First-principles data

When orthorhombic HfPtSi (hafnium platinum silicide) (space group Pnma) (under uniaxial strain of -1.5% in the [001] direction) is calculated with PET-OMat-S+D3(BJ) (machine-learned potential), the cell volume per atom is 15.6 A^3/atom. Measurements on unstrained HfPtSi (Pnma) find a volume of 15.91 Å³/atom (diffraction).